- Heusler MgNi2In (space group Fm-3m): HSE06 calculated band-gap energy 0.00 eV
- Ge (space group P4₃2₁2), -1.5% biaxial strain in the (001) plane: r2SCAN atomic volume 20.5 Å³ per atom [experiment: unstrained Ge (P43212): volume 20.45 Å³/atom (diffraction)]
- Al₂InSc₃N₆ (space group P3m1): GW (G0W0 from HSE06) calculated band-gap energy 1.79 eV
- Ti2HfMo2 (space group R-3m): r2SCAN ρ_ab (phonon-limited, 300 K) 74.23 μΩ cm, phonon-limited electrical resistivity ρ_c at room temperature 40.06 μΩ cm, e-ph coupling constant 0.824, average distance an electron travels between collisions at room temperature 2.318 nm
- NaHg2GaTe4 (space group I-42m), on the lattice of AgHg2GaTe4: revM06 calculated band-gap energy 2.45 eV
- WAlO4 (space group Cmmm), -1% biaxial strain in the (001) plane: r2SCAN a-axis length 6.270 Å, lattice constant b 6.569 Å, cell parameter along the c axis 2.847 Å, mass per unit volume 7.783 g/cm3, mean distance to the closest neighbouring atom 1.882 Å, shortest Al–neighbor distance in the first coordination shell 1.874 Å [experiment: unstrained WAlO4 (C2/m): density 7.69 g/cm³ (single crystal)]
- Cu₂Ta (space group P6₃/mmc): PET-OMat-S (machine-learned potential) atomic volume 14.2 Å³ per atom
- ZnCuAgSiSe₄ (space group I4̄), +0.5% biaxial strain in the (100) plane: PBEsol calculated band-gap energy 0.24 eV
- MoW₂Si₆ (space group Fmmm): PET-OMAD-S (machine-learned potential) modulus of rigidity (Hill average) 165.5 GPa, isotropic Young's modulus in the Voigt–Reuss–Hill (VRH) scheme 393.6 GPa, Poisson's ratio (Voigt–Reuss–Hill average) 0.189, polycrystalline longitudinal elastic wave velocity v_l 7.027 km s⁻¹, S-wave velocity of the polycrystalline material 4.351 km s⁻¹, elastic Debye temperature θ_D 602.2 K
- TiW2Ru (space group Immm): optB88-vdW atomic volume 15.4 Å³ per atom
- Sc₂S₂BrI (space group Pmm2): HSE06+D3(BJ) formation energy from the elements -2.19 eV atom⁻¹
- InAgTe₂ (space group C2): AM05 calculated band-gap energy 0.00 eV [experiment: InAgTe2 (I-42d): band gap 1.03 eV]
- CuLi₄Si (space group P4/mmm), on the lattice of Au4CuSi: PBEsol ρ_0 × λ (∥ c) 29.30 10⁻¹⁶ Ω m²
- ZnRhIrTa (space group I4̄m2): r2SCAN formation energy from the elements -0.65 eV atom⁻¹
- ZnRu₃Ge₂ (space group P4/mmm): r2SCAN density of electronic states g(E) within roughly 0.4 eV on either side of the Fermi level 0.626 states/eV per atom, frequency of the highest optical mode at Γ in the computed cell 259.5 cm^-1
- Mg2LaCu2 (space group I4/mmm): r2SCAN formation energy from the elements -0.13 eV atom⁻¹